Computed values

DFT-LDA gives TaTi3Si4 (Pm) a formation energy per atom of -0.80 eV/atom.
WC predicts that VNbSiN (R3m) (at 6 GPa) has a calculated energy band gap of 0.00 eV.
DFT (PBEsol) gives B1 InN (-2.25% (001) biaxial strain, out-of-plane dimension fixed) (remark: without LO-TO splitting) a maximum zone-center phonon frequency (no LO-TO splitting) of 354 1/cm. Experimentally, InN (F-43m) has a highest zone-centre phonon of 457 cm⁻¹ (film, Raman scattering).
rVV10 gives Pb2SnI6 (P-3m1) (-1.5% biaxial strain in the (0001) plane) (remark: without LO-TO splitting) a maximum zone-center phonon frequency (no LO-TO splitting) of 142 1/cm.
PBE0@PBE predicts that BC$_{2}$P (P222$_{1}$) (-1.2% uniaxial strain parallel to [100]) has a calculated energy band gap of 2.38 eV.
WC predicts that CaSnO$_{2}$Se (Amm2) (under an applied pressure of 10 GPa) has an atomic volume of 15.9 Å³/atom.
r2SCAN meta-GGA predicts that Ba$_{3}$Sn$_{2}$ (P4$_{3}$2$_{1}$2) (uniaxial ε_[001] = -1.5%, ε$_{⊥}$ = 0) (remark: doubtful: the k-points may have missed a band edge, or a crossing of bands) has a m$_{e}$* of 1.28 m₀.
MS2 predicts that a sheet of TiZrBi2Br2 has an E$_{vac}$ − E$_{F}$ of 4.40 eV.